Simulation summary

formula  symmetry  case  method  remark  result  experiment
Fe2GaC  P-6m2, hexagonal  -  HSE06  -  computed energy band gap 0.00 eV  -
Cs2CeI6  P-3m1, trigonal  -  PET-OMat-S (machine-learned potential)  -  Voigt–Reuss–Hill shear modulus 3.68 GPa; VRH-averaged elastic modulus E 9.31 GPa; elastic stiffness c11 15.14 GPa; elastic stiffness c12 5.44 GPa; elastic stiffness c13 2.79 GPa; elastic stiffness c33 9.47 GPa  -
ordered Ga0.75Al0.25As0.75Sb0.25  R3m, rhombohedral  biaxially strained by +2.4% in the (0001) plane  GFN1-xTB (tight binding)  -  atomic volume 25.4 Å^3/atom  -
FeTi2Te4  C2/m, monoclinic  -  r2SCAN  doubtful: it includes the strain energy of another functional's geometry  enthalpy of formation -0.48 eV/atom  -
Sc2O3  R-3c, rhombohedral  -  PBEsol  -  atomic volume 11.6 Å^3/atom  Sc2O3 (Ia-3): volume = 11.92 Å³/atom (diffraction)
Ta6Pd7  R-3m, rhombohedral  -  PBEsol  without LO-TO splitting  highest Γ-point phonon frequency 338 cm⁻¹  -
Ba2GeSe4  P21/m, monoclinic  biaxially strained by +2% in the (100) plane  r2SCAN  -  m_e* 0.42 m_0  -
LuCo2Ni  P4/mmm, tetragonal  -  PET-OMat-S (machine-learned potential)  -  atomic volume 13.8 Å^3/atom  -
ordered In0.625Ga0.375Te  Pm, monoclinic  biaxially strained by +1% in the (001) plane  PBEsol  -  lattice parameter along the a axis 4.447 Å; cell length b 4.358 Å; c-axis lattice parameter 23.27 Å; theoretical density 6.642 g cm⁻³; average nearest-neighbor distance ⟨d_NN⟩ 2.802 Å; minimum first-shell distance around Te 2.700 Å  -
ordered Ba0.5Sr0.5Sc2O4  P-31m, trigonal  -  SG4  without LO-TO splitting  highest Γ-point phonon frequency 801 cm⁻¹  -
C28H22O2S4  P21/c, monoclinic  under 1 GPa pressure  r2SCAN+D3(BJ)  -  lattice parameter along the a axis 10.45 Å; cell length b 5.335 Å; c-axis lattice parameter 20.11 Å; theoretical density 1.562 g cm⁻³; average nearest-neighbor distance ⟨d_NN⟩ 1.191 Å; minimum first-shell distance around H 1.077 Å  C28H22O2S4 (P21/c): a = 10.771, b = 5.514, c = 20.877 Å (single crystal, 293 K, single-crystal X-ray diffraction, on the paper's own axes)
rhombohedral CoLa2MnO6  -  -  PBEsol+DMFT  -  maximum dynamically screened moment of a d shell in the paramagnetic state 2.968 Bohr magnetons; largest instantaneous d-electron local moment 3.153 Bohr magnetons  -